Computed values

Mn3 Ni1 in Pmm2
functional: r2SCAN
volume: 13.0 Å³ per atom

Ta3Ga2N in P4132
functional: r2SCAN
bulk modulus: 228 GPa

magnesium orthotitanate (Mg2TiO4) in P4122, (001) slab
functional: r2SCAN
E_surf: 1.21 J m-2

Pb3 Sn1 Te4 in R-3m
functional: r2SCAN+rVV10
formation enthalpy: -0.44 eV per atom

ordered Zr0.25Ti0.75(30-31) in P63/mmc
functional: r2SCAN
work function: 3.79 eV

Gd1 Ir1 Mg2(130) in Cmcm
functional: r2SCAN
work function: 3.23 eV

Al1 Au2 Hf1 in Fm-3m
functional: r2SCAN
volume: 17.7 Å³ per atom

mercury chromium sulfide (HgCr2S4) in Fd-3m
functional: r2SCAN
formation enthalpy: -0.85 eV per atom

Pd3Tl2S2 in R-3m, (0001) surface
functional: r2SCAN
work function: 4.57 eV

hexagonal Li2O2 in P63/mmc
functional: r2SCAN+rVV10
rigidity modulus: 60 GPa
Young's modulus E: 146 GPa

Zr2Ta2C3 in C2/m, interstitial N
functional: r2SCAN
single-atom nitrogen binding energy in the host: 1.98 eV
V(host + one N atom) − V(host): -1.9 Å^3
change in total magnetization of the cell upon insertion of one N atom: 0.00 μB

N1 Sc2 in R-3m
functional: RPA on RPBE's orbitals, for r2SCAN's lowest face
RPA surface energy: 1.44 J m-2

Ag1 Cu1 Sn1 Te3 in Cc
functional: r2SCAN+rVV10
ρ: 6.12 g/cm^3
decomposition energy ΔE_d (compound minus competing phases): 30 meV per atom
cohesive energy per atom: 3.18 eV per atom

Bi17 Nb1 O36 Y6 in P1
functional: r2SCAN
volume: 16.9 Å³ per atom

Cu2 Se3 Si1 in Cc
functional: r2SCAN+rVV10
rigidity modulus: 32 GPa
Young's modulus E: 83 GPa

Gd5 N1 in C2/m
functional: r2SCAN+rVV10
volume: 28.1 Å³ per atom

C1 Lu1 Rh3 in Pm-3m
functional: r2SCAN+rVV10
net spin moment: 0.00 Bohr magnetons per atom

Hf1 Os2 Sc1 in Fm-3m
functional: r2SCAN
surface energy γ of the lowest-energy face in its most stable termination: 1.53 J m-2
work function Φ for the most stable facet and termination: 2.84 eV

Pb31MnSe32 in Pm-3m
functional: r2SCAN+rVV10
ρ: 8.15 g/cm^3
decomposition energy ΔE_d (compound minus competing phases): 9 meV per atom
cohesive energy per atom: 3.58 eV per atom
DOS at E_F: 0.00 per eV per atom

Hf(CN2)2 in Pbcn, Y on Hf's site
functional: the study of a defect (r2SCAN, along one configuration coordinate)
full width at half maximum of the defect emission at 300 K: 0.55 eV
defect Huang-Rhys factor S: 10.1

Al1 Cu5 Pd2 in P4/mmm
functional: r2SCAN
mean formation energy of a set of vacancies: 0.96 eV

La1 S1 Se1 in P21/c, lanthanum interstitial
functional: the study of a defect (r2SCAN, against HSE06's band edges)
energy of formation of the defect with the Fermi energy at the gap centre, in the growth limit that favours it: 6.99 eV
formation energy of the interstitial with the Fermi level at midgap, referenced to the pure element: 1.43 eV

Hf1 Se1 Ta1 in P4/nmm
functional: rev-vdW-DF2
volume: 19.7 Å³ per atom

Ag2 Cd1 O4 in I41/a
functional: r2SCAN
bulk modulus: 123 GPa

LiBi9Si6O26 in P3, (01-12) surface
functional: r2SCAN
remark: may be polar
E_surf: 0.83 J m-2

inverse trirutile Cr2WO6 in P42/mnm, gap: own, wavelength: 589, thickness: 500
functional: r2SCAN+U
calculated absorption onset relative to the band gap: 0.62 eV
calculated Kane energy E_P of the lowest direct interband transition: 0.00 eV
n at 589 nm: 2.86
birefringence Δn at 589 nm: 0.136

Se1 Si2 in Cmcm
functional: HSE06
calculated E_g^dir: 0.50 eV

AgAl5Se8 in P-42m
functional: r2SCAN+rVV10
formation enthalpy: -0.90 eV per atom

Mg3 Ni2 Ti1 in Fd-3m
functional: r2SCAN
formation enthalpy: -0.25 eV per atom

Al1 Ge1 O5 Y1 in Pbam
functional: r2SCAN
calculated energy gap: 4.83 eV

CuAlSnS4 in P4122, (110) surface
functional: r2SCAN
VBM depth below vacuum: 5.53 eV

ilmenite-type calcium tin oxide
functional: HSE06
volume: 13.3 Å³ per atom
lab value: volume 13.29 Å³/atom (diffraction)